At the optPBE-vdW level, HfMoS3Te (space group P3m1) (+0.8% biaxial strain in the (0001) plane) shows a calculated band gap of 0.0 eV.
At the GGA-PBEsol level, BGaTi3 (space group Cmcm) shows a calculated band gap of 0.0 eV.
At the HSE level, ZnAl2O4 spinel (space group Fd-3m) (-2.25% uniaxial strain along [110], other dimensions held) shows a calculated band gap of 6.1 eV.
According to HISS+SOC, Hf3N6Ti2Zr (space group P4/mmm) has a calculated band gap of 0.0 eV.
At the HSE12 level, FeHf4Ni (space group P4/mmm) shows a calculated band gap of 0.0 eV.
According to DD-PBE0, Cl6K2RbSc (space group R-3) (uniaxially strained by +1% along [11-20]) has a calculated band gap of 8.2 eV.
At the HSE12s level, CaPZn (space group C2/m) (uniaxially strained by +2% along [010]) shows a calculated band gap of 1.1 eV.
According to HISS, MgSSeZn (space group P1) (using the MgCdSeS cell parameters) has a calculated band gap of 2.9 eV.
At the LAK level, beta-elemental tin (space group I4_1/amd) (+1.6% biaxial strain in (100), no Poisson relaxation) shows a calculated band gap of 0.0 eV. In the lab, unstrained Sn (I41/amd) shows a band gap of 0 eV (a metal, no gap).
At the HSE level, Al4N3P (space group P-43m) (under an applied pressure of 12 GPa) shows a calculated band gap of 0.5 eV.
According to HSE, Ba2CuIr (space group R3m) ((0001) in-plane biaxial strain of +0.75%) has a calculated band gap of 0.0 eV.
According to B3LYP, Cu2O (red copper oxide) (space group Pn-3m) (uniaxially strained by +3% along [110]) has a calculated band gap of 2.5 eV. In the lab, unstrained Cu2O (Pn-3m) shows a band gap of 2.02 eV.
According to r²SCAN, Cl2Cs2F4Pt (space group I4/mmm) has a calculated band gap of 2.4 eV.
According to r²SCAN, Mg3Al2O6 (space group R3m) has a calculated band gap of 4.5 eV.
At the optB88-vdW level, Ca3N2 (tricalcium dinitride) (space group P-3m1) shows a calculated band gap of 1.9 eV. In the lab, Ca3N2 (α, anti-bixbyite, Ia-3) shows a band gap of 1.55 eV.
At the r²SCAN+SOC level, SnSr4Te5 (space group I4/mmm) shows a calculated band gap of 0.9 eV.
At the HSE level, Ga3InN4 (space group P3m1) shows a calculated band gap of 1.9 eV. Experiment gives Ga3InN4 (alloy, P63mc) a band gap of 2.55 eV (film, 105 nm, 295 K, optical transmission).
At the r²SCAN level, AsK2Li4Sb (space group Pmm2) shows a calculated band gap of 1.2 eV.
According to GW (G₀W₀@HSE06), CGe2Si5 (space group I-42m) (+1.5% shear strain between [110] and [001]) has a calculated band gap of 0.9 eV.
At the r²SCAN level, AcRb2Te4Y (space group P2/m) shows a calculated band gap of 1.9 eV.
According to HSE, ScBi2SbS6 (space group P1) has a calculated band gap of 2.4 eV.
At the PBEsol+SOC level, BaSi2 (barium silicide) (space group P6/mmm) (uniaxially strained by +1% along [11-20]) shows a calculated band gap of 0.0 eV. As measured, unstrained BaSi2 (orthorhombic BaSi2 type, Pnma) has a band gap of 1.3 eV (300 K, indirect).
According to HSE, Hg2Zn2SeS3 (space group C2) has a calculated band gap of 1.4 eV.
According to HSE, S12Sc6Te (space group R-3) (remark: doubtful) has a calculated band gap of 0.4 eV.
According to HSE12s, GaIrNb (space group P-62m) has a calculated band gap of 0.0 eV.
At the DFT-LDA level, bromellite (beryllium monoxide) (under +5.4% shear between [11-20] and [0001]) shows a calculated band gap of 7.5 eV. In the lab, unstrained BeO (wurtzite, P63mc) shows a band gap of 10.6 eV.
According to r²SCAN+SOC, Hg5S2Te4Zn (space group P3m1) has a calculated band gap of 0.0 eV.
According to PBEsol+DMFT, PdP2 (space group C2/c) has a calculated band gap of 0.8 eV. As measured, it has a band gap of 0.65 eV.
According to PBEsol+SOC, Ni3Sb (space group P6_3/mmc) has a calculated band gap of 0.0 eV.
At the MN12-SX level, LiZnSBr (space group P3m1) (on the lattice of LiCdSBr) shows a calculated band gap of 2.8 eV.
According to HSE, CaH6Mg2 (space group P4/mmm) has a calculated band gap of 3.5 eV.
According to EV93, InGa5As6 (space group P31m) (+3% uniaxial strain along [11-20]) has a calculated band gap of 0.5 eV.